Computed values

* In4AlAs5 [I-4m2], on the lattice of In4AlP5: DFT (LDA) theoretical band gap E$_{g}$ 0.40 eV
* orthorhombic TaPd$_{2}$ [Cmcm], under biaxial strain of +0.8% in the (001) plane: DFT-PBEsol cell volume per atom 15.6 Å^3/atom; vs measured: unstrained TaPd2 (Immm): volume = 15.36 Å³/atom (diffraction)
* tetragonal Fe$_{3}$GaAl$_{2}$ [P4/mmm]: PET-OMat-S (machine-learned potential) wavenumber of the lowest-lying optical phonon at the Brillouin zone centre (negative if imaginary) 145.3 cm-1
* orthorhombic Li$_{5}$NBr$_{2}$ [Immm], shear strain of +2.25% between the [010] and [100] directions: DFT-HSE06 theoretical minimum direct band gap 3.531 eV, ΔE vs. the undeformed cell 0.618 meV per atom, stress in shear 0.515 GPa